Computed values

r2SCAN+rVV10 run on In2BaCl2Br2 in C2/m finished: mean atomic volume = 35.9 Å³ per atom
SOGGA11 run on ordered Al0.5In0.5N in P-4m2, uniaxial ε_[100] = +3%, ε⊥ = 0 finished: total energy per atom referenced to zero strain = 9.951 meV per atom, longitudinal stress in uniaxial tension (+) or compression (−) = 8.244 GPa
mBEEF run on CaZrPt2Al in I-4m2 finished: E_form = -1.06 eV atom⁻¹
LDA run on SrRhO3 in Imma finished: magnetic moment per atom = 0.10 μB per atom
PET-MAD-S 1.6+D3(BJ) (machine-learned potential) run on ordered Hg0.25Zn0.75S0.75Te0.25 in R3m, under uniaxial strain of -1.6% in the [1-100] direction finished: total energy per atom referenced to zero strain = 1.200 meV per atom, longitudinal stress in uniaxial tension (+) or compression (−) = -0.992 GPa
PET-MAD-S 1.6 (machine-learned potential) run on ZnTe in P6_422, under uniaxial strain of +1.5% in the [0001] direction finished: mean atomic volume = 26.1 Å³ per atom [lab value: unstrained ZnTe (F-43m): volume 28.22 Å³/atom (diffraction)]
PET-OMat-S (machine-learned potential) run on BaSbSi in P-6m2 (remark: without LO-TO splitting) finished: highest-frequency Γ mode without LO–TO splitting = 157 cm⁻¹
PBEsol+D3 run on SiC in Cmmm, [010]–[100] shear strain: +2.25% finished: total energy per atom referenced to zero strain = 0.220 meV per atom, shearing stress = 0.238 GPa
PBEsol run on CaRuO4 in I4_1/a, under biaxial strain of +0.5% in the (001) plane finished: largest single-site spin moment (m_max) = 0.794 μB, total energy per atom referenced to zero strain = 0.329 meV per atom, average of the two in-plane principal stresses (tension taken as positive) = 0.824 GPa
PBEsol run on ordered NaIn0.5Al0.5SeS in C2 finished: directionally averaged hole effective mass (harmonic mean) = 0.623 m0, G_Hill = 9.25 GPa, Young's modulus (Voigt–Reuss–Hill average) = 24.95 GPa, highest Γ-point phonon frequency of the simulation cell = 443.0 cm⁻¹, mixing enthalpy with respect to I-4 Na2InAlSe4 and I-4 Na2InAlS4 = 2.070 meV per atom, VRH Poisson's ratio = 0.348
HSE06 run on Ag2HgSiSe3Te in Cm, -0.75% biaxial strain in the (001) plane finished: computed lowest direct bandgap = 0.915 eV, total energy per atom referenced to zero strain = 0.480 meV per atom, average of the two in-plane principal stresses (tension taken as positive) = -0.372 GPa
LDA run on Co2NiCdN in P4/mmm, same cell size and shape as Co2NiZnN finished: magnetic moment per atom = 0.23 μB per atom
r²SCAN run on LaBiAl2O6 in Imm2, under uniaxial strain of +3% in the [100] direction finished: computed lowest direct bandgap = 4.060 eV
LDA run on Cu2ZnGeS2Se2 in Fmm2 finished: E_form = -0.47 eV atom⁻¹
r²SCAN run on CsZnInF6 in P312 finished: frequency of the lowest Γ-point optical mode (negative values denote imaginary frequencies) = 56.84 cm⁻¹, orientationally averaged electronic relative permittivity εr,∞ = 2.029, isotropically averaged refractive index n(λ → ∞) = 1.424, optical birefringence (extraordinary minus ordinary) = -0.031
PET-MAD-S 1.6 (machine-learned potential) run on Ag3In2I5 in C2/m finished: mean atomic volume = 33.4 Å³ per atom
rVV10 run on Sn2O3 in R-3, +2.4% biaxial strain in the (0001) plane finished: computed lowest direct bandgap = 2.519 eV
HSE06 run on KGaSnSeS3 in P1, on the lattice of KGaGeSeS3 finished: avg. NN distance rNN = 2.423 Å, mean distance between the tin site and the 4 closest atoms = 2.439 Å
PBEsol run on Fr2Li3IBr4 in Cm finished: electron band mass = 0.32 m0
B3PW91 run on CsK2InCl6 in R3, under biaxial strain of +1% in the (0001) plane finished: computed lowest direct bandgap = 5.564 eV
r²SCAN run on Ga3Al2N4P in Cm finished: lattice parameter a = 10.86 Å, unit-cell parameter b = 3.285 Å, lattice constant c = 8.046 Å, ρ_calc = 4.691 g/cm³, avg. NN distance rNN = 1.967 Å, β angle of the conventional unit cell = 120.3 degrees
AM05 run on Mg3Y6AlIn2 in Immm (remark: doubtful: it includes the strain energy of another functional's geometry) finished: mixing enthalpy with respect to Fm-3m MgY2Al and Fm-3m MgY2In = -1.022 meV per atom
PBEsol run on LuAsO4 in P4/nbm finished: mean atomic volume = 11.0 Å³ per atom [lab value: LuAsO4 (I41/amd): volume 12.53 Å³/atom (diffraction)]
r2SCAN-L run on MnInAl2 in I4/mmm finished: mean atomic volume = 16.0 Å³ per atom
HSE06 run on ordered MgSe0.5Te0.5 in P4/mmm, [100]–[001] shear strain: +2.25% finished: computed lowest direct bandgap = 1.562 eV, total energy per atom referenced to zero strain = 1.374 meV per atom, shearing stress = 0.841 GPa
r²SCAN run on YCu2Ga3 in P6/mmm finished: electronic density of states near the Fermi level (within about 0.2 eV) = 0.251 states/eV per atom, free-carrier plasma energy averaged over all directions = 5.159 eV, bare in-plane plasma frequency ωp,ab = 5.213 eV, intraband plasma energy for polarisation parallel to the c axis = 5.051 eV, orientation-averaged ρλ product = 15.06 10⁻¹⁶ Ω m², basal-plane ρλ = 14.56 10⁻¹⁶ Ω m²
r²SCAN run on ordered Mg0.25Cd0.75S0.5Se0.5 in Fmm2 finished: E_form = -0.98 eV atom⁻¹
PBEsol run on GaAl2N3 in Imm2 finished: computed lowest direct bandgap = 3.180 eV [lab value: GaAl2N3 (alloy, P63mc): band gap 4.87 eV (film, optical transmittance and reflectance)]
PBEsol run on W3Mo5 in P-4m2 (remark: without LO-TO splitting) finished: highest-frequency Γ mode without LO–TO splitting = 261 cm⁻¹
HSE06 run on chalcopyrite-type ZnGeP2, under biaxial strain of +0.5% in the (110) plane (remark: without LO-TO splitting) finished: highest-frequency Γ mode without LO–TO splitting = 398 cm⁻¹ [lab value: unstrained ZnGeP2 (I-42d): highest zone-centre phonon 399 cm⁻¹ (optical phonon spectroscopy)]
Stillinger-Weber (force field) run on Zn2Hg4STe5 in P3m1 finished: B0 = 49 GPa
LDA run on SrInGeH in P3m1, same cell size and shape as SrInSnH finished: computed lowest direct bandgap = 0.224 eV